spinel HgCr2Se4: theory against experiment

### Lattice constant a
| source | value | notes |
|---|---|---|
| r2SCAN+D4 | 10.78 Å | calculated |
| rVV10 | 10.96 Å | calculated |
| DFT (PBE) | 10.89 Å | calculated |
| SCAN | 10.79 Å | calculated |
| DFT-LDA | 10.57 Å | calculated |
| B3LYP | 11.01 Å | calculated |
| PBE0 | 10.82 Å | calculated |
| vdW-DF2 | 11.23 Å | calculated |
| PBE+U | 10.98 Å | calculated |
| r2SCAN0 | 10.8 Å | calculated |
| DFT (PBEsol) | 10.69 Å | calculated |
| hybrid DFT (HSE06) | 10.82 Å | calculated |
| revTPSS | 10.79 Å | calculated |
| DFT (r2SCAN) | 10.83 Å | calculated |
| experiment | 10.753 Å | cubic |

### Net moment
| source | value | notes |
|---|---|---|
| DFT (PBEsol) | 0.856 μB/atom | calculated |
| DFT-LDA | 0.851 μB/atom | calculated |
| PBE0 | 0.857 μB/atom | calculated |
| vdW-DF2 | 0.856 μB/atom | calculated |
| DFT (r2SCAN) | 0.857 μB/atom | calculated |
| hybrid DFT (HSE06) | 0.857 μB/atom | calculated |
| r2SCAN+D4 | 0.857 μB/atom | calculated |
| MS2 | 0.857 μB/atom | calculated |
| r2SCAN0 | 0.857 μB/atom | calculated |
| vdW-DF-cx | 0.857 μB/atom | calculated |
| BEEF-vdW | 0.857 μB/atom | calculated |
| DFT (PBE) | 0.857 μB/atom | calculated |
| AM05 | 0.856 μB/atom | calculated |
| rev-vdW-DF2 | 0.857 μB/atom | calculated |
| experiment | 0.857 μB/atom | give or take 0.1, at 2 K, by magnetometry, on a single crystal |
| experiment | 0.806 μB | saturation moment per atom, spinel |
| experiment | 0.771 μB | saturation moment per atom, spinel, 4 K |
| experiment | 0.8 μB | saturation moment per atom, spinel |

### Debye temperature
| source | value | notes |
|---|---|---|
| SCAN | 245 K | calculated |
| rev-vdW-DF2 | 219 K | calculated |
| hybrid DFT (HSE06) | 253 K | calculated |
| revPBE | 225 K | calculated |
| r2SCANh | 249 K | calculated |
| PBE0 | 253 K | calculated |
| DFT (PBE) | 227 K | calculated |
| r2SCAN0 | 259 K | calculated |
| BLYP | 226 K | calculated |
| DFT-LDA | 229 K | calculated |
| DFT (PBEsol) | 227 K | calculated |
| optB88-vdW | 218 K | calculated |
| DFT (r2SCAN) | 240 K | calculated |
| r2SCAN+rVV10 | 236 K | calculated |
| experiment | 540 K | spinel, high temperature range |

### Band gap
| source | value | notes |
|---|---|---|
| optB88-vdW | 0.00 eV | calculated |
| DFT (r2SCAN) | 0.00 eV | calculated |
| MS2 | 0.00 eV | calculated |
| DFT (PBEsol) | 0.00 eV | calculated |
| PBE0 | 1.06 eV | calculated |
| DFT-LDA | 0.00 eV | calculated |
| revPBE | 0.00 eV | calculated |
| PBE+U | 0.00 eV | calculated |
| r2SCANh | 0.54 eV | calculated |
| hybrid DFT (HSE06) | 0.45 eV | calculated |
| OFR2 | 0.00 eV | calculated |
| vdW-DF-cx | 0.00 eV | calculated |
| r2SCAN, corrected for spin-orbit coupling | 0.00 eV | calculated |
| DFT (PBE) | 0.00 eV | calculated |
| experiment | 0.3 eV | 20 K, ARPES |
| experiment | 0.44 eV | optical gap, spinel, 78 K, optical measurements |

### Bulk modulus
| source | value | notes |
|---|---|---|
| DFT (r2SCAN) | 72 GPa | calculated |
| experiment | 77.7 GPa | powder, high-pressure equation of state |